DFT results

According to DFT-r2SCAN, AlB2N3 (Imm2, #44) (+2% biaxial strain in the (010) plane) has a calculated Eg^dir of 4.092 eV.

According to sX-LDA, cubic Mg2Si (-2% biaxial strain in the (111) plane) (remark: doubtful: the gap is so narrow that the bands may be crossed or inverted) has a calculated Eg^dir of 2.017 eV. In experiments on unstrained Mg2Si (Fm-3m), the smallest direct gap is 2.17 eV (roughly, at 77 K, by reflectivity).